{"formula": "Si13C3", "sg": "Pm", "xc": "DFT (PBE)", "unit cell dimension a [Å]": 6.183, "unit cell dimension b [Å]": 3.541, "unit-cell parameter c [Å]": 11.94}
{"formula": "GeSi7", "sg": "R3", "case": "substitutional P on the Si site (PSi) (site 1 of 3), biaxially strained by -1.5% in the (0001) plane ({111} in cubic notation), substituted fraction 1/28", "xc": "DFT (PBEsol)", "ΔE_sub [eV]": -0.14}
{"formula": "fcc La", "sg": "Fm-3m", "case": "Li at a substitutional site (LiLa), 1 out of 27", "xc": "r2SCAN meta-GGA", "remark": "doubtful: the cells may differ in a second way, such as a distortion that only some of them made, so their differences needn't come from the stated change", "ΔE_sub [eV]": 0.16}
{"formula": "Si-III", "case": "(110) surface, d_slab = 7.0 Å, hydrogen termination", "xc": "r2SCAN meta-GGA", "VBM depth below vacuum [eV]": 4.85}
{"formula": "SnZnMgO4", "sg": "Imma", "xc": "MACE-MPA-0 (machine-learned potential)", "mean atomic volume [Å3/atom]": 11.8}
{"formula": "ZnCdSe2", "sg": "P3m1", "case": "substitutional Te on the Se site (TeSe) (next to 3 Cd and 1 Zn), 1 out of 18", "xc": "PBE+D3(BJ)", "remark": "doubtful: it includes the strain energy of another functional's geometry", "ΔE_sub [eV]": 0.71}
{"formula": "Pb2ScNbO6", "sg": "Amm2", "case": "neutral Pb vacancy, 30-atom cell", "xc": "HSE06 hybrid DFT", "computed largest spacing between adjacent energy levels near the Fermi level [eV]": 1.972, "computed occupied-unoccupied gap [eV]": 1.503, "measured": "undoped Pb2ScNbO6 (alloy, Pm-3m): band gap 3.2 eV (optical absorption edge)"}
{"formula": "Zr2CSn MAX phase", "case": "substitutional Ge on the Sn site (GeSn), 25% Ge doping", "xc": "r2SCAN meta-GGA", "unit cell dimension a [Å]": 3.366, "unit-cell parameter c [Å]": 14.44, "mean dopant-site bond length (CN = 12) [Å]": 3.137, "per-atom volume change ΔV/V_0 [%]": -2.042}
{"formula": "SnCuO2", "sg": "P4mm", "case": "substitutional Sb on the Cu site (SbCu), 1 out of 8", "xc": "optB88-vdW", "DOS near E_F (about ±0.4 eV) [states/eV per atom]": 0.228}
{"formula": "B19 MoIr", "sg": "Pmma", "case": "(100) surface, 11.1 Å film", "xc": "r²SCAN+rVV10", "DOS near E_F (about ±0.2 eV) [states/eV per atom]": 0.823}
{"formula": "Na3OCl", "sg": "Pm-3m", "case": "substitutional S on the Cl site (SCl), 1 out of 8", "xc": "mBJ", "total spin moment per cell [μB]": 1, "highest spin moment of any atom [μB]": 0.117}
{"formula": "WTe2", "sg": "Pmn21", "xc": "DFT-LDA", "DOS near E_F (about ±0.4 eV) [states/eV per atom]": 0.299}
{"formula": "NbTaMgO6", "sg": "P42nm", "case": "neutral Nb antisite on the Ta site (NbTa), periodic cell with 36 atoms", "xc": "DFT (PBE)", "avg. 1NN radial relaxation around the defect (+ outward, − inward) [Å]": 0.003}
{"formula": "Co3LiO6", "sg": "C2/m", "case": "neutral Co vacancy defect (VCo) (site 1 of 2), pure-element reservoirs, 30-atom supercell", "xc": "DFT (PBEsol)", "remark": "doubtful", "formation energy [eV]": 4.12}
{"formula": "alpha-cristobalite SiO2", "case": "(001) surface, 5.3 Å slab", "xc": "r2SCAN meta-GGA", "remark": "doubtful: it includes the strain energy of another functional's geometry", "γ_surf [J/m²]": 2.19, "measured": "SiO2 (phase not stated): mean surface energy 0.287 J/m²"}
{"formula": "CoFe2V", "sg": "P4/mmm", "case": "(110) surface, 8.1 Å slab", "xc": "DFT (PBEsol)", "remark": "doubtful", "γ_surf [J/m²]": 2.68}